At the HSE06 level, AgTl2AlF6 in Fm-3m shows an average volume per atom of 16 Å3/atom.
According to MACE-MPA-0 (machine-learned potential), bridgmanite (MgSiO3) in Pnma has an average volume per atom of 8 Å3/atom. Measurements on it find a volume of 8.13 Å³/atom (diffraction).
At the HSE12s level, AsGa$_{2}$In$_{2}$N$_{3}$ in Pm, monoclinic shows an average volume per atom of 16 Å3/atom.
At the BEEF-vdW level, K2NiF4-type dicalcium silicate ((100)-plane biaxial strain: +2%) shows an average volume per atom of 11 Å3/atom. In experiments on unstrained Ca2SiO4 (P21/c), the volume is 12.37 Å³/atom (diffraction).
According to r²SCAN, Cd2Hg2SSeTe2 in Cmm2 has an average volume per atom of 31 Å3/atom.
At the PET-OMAD-S (machine-learned potential) level, PdSn2 in Fm-3m shows an average volume per atom of 22 Å3/atom. Measurements on PdSn2 (I41/acd) find a volume of 21.37 Å³/atom (diffraction).
At the SevenNet-0+D3(BJ) (machine-learned potential) level, bismuth vanadate in C2, monoclinic shows an average volume per atom of 15 Å3/atom. When BiVO4 (Pbcn) is measured, the volume is 13.51 Å³/atom (diffraction).
At the PBEsol level, Sc6Ga2O in Fm-3m shows an average volume per atom of 18 Å3/atom.
According to r2SCAN+D3(BJ), Sn$_{2}$Te$_{6}$Ti in P-3m1, trigonal has an average volume per atom of 31 Å3/atom.
At the r²SCAN level, Co$_{2}$GaHf in Fm-3m, cubic (-3% [111] uniaxial strain) shows an average volume per atom of 13 Å3/atom.
At the r2SCAN+D3(BJ)-ATM level, tetradymite-type Bi$_{2}$SeTe$_{2}$ in R-3m, rhombohedral (-1.5% [1-100] uniaxial strain) shows an average volume per atom of 33 Å3/atom.
According to HSE06, Nb$_{2}$Pt in I4/mcm, tetragonal (at a pressure of 3 GPa) has an average volume per atom of 17 Å3/atom.
At the MS-PBEl level, AuPdZn in I4mm, tetragonal ((001)-plane biaxial strain: +1.5%) shows an average volume per atom of 15 Å3/atom.
At the SCAN+rVV10 level, CrMnNb$_{2}$ in Fm-3m, cubic (+2% [001] uniaxial strain) shows an average volume per atom of 14 Å3/atom.
According to r2SCAN+SOC, ordered InP$_{0.75}$Sb$_{0.25}$ in Pmm2, orthorhombic has an average volume per atom of 28 Å3/atom.
At the revTPSS level, Hf$_{2}$MoPd in P4/mmm, tetragonal shows an average volume per atom of 18 Å3/atom.
According to PBEsol, MgCrBr6 in R-3 has an average volume per atom of 25 Å3/atom.
According to MS-PBEl, InZn2Sn in Fm-3m has an average volume per atom of 21 Å3/atom.
At the r²SCAN level, AlLiO$_{8}$Te$_{2}$ in C2/m, monoclinic shows an average volume per atom of 12 Å3/atom.
According to r2SCAN+D3(BJ), AlBNAs in Amm2 has an average volume per atom of 16 Å3/atom.
According to r2SCAN+D3(BJ), MoNb in Cmmm, orthorhombic has an average volume per atom of 16 Å3/atom.
At the BEEF-vdW level, AlCoCu in I4mm, tetragonal shows an average volume per atom of 12 Å3/atom.
According to CHGNet 0.3.0 (machine-learned potential), ordered RbIBr$_{0.5}$Cl$_{0.5}$ in Cm, monoclinic (remark: doubtful: it relaxed to a cell whose proportions differ from the given one's by over 8%) has an average volume per atom of 42 Å3/atom.
At the r²SCAN level, BeSeTeZn in P3m1, trigonal (at a pressure of 0.5 GPa) shows an average volume per atom of 23 Å3/atom.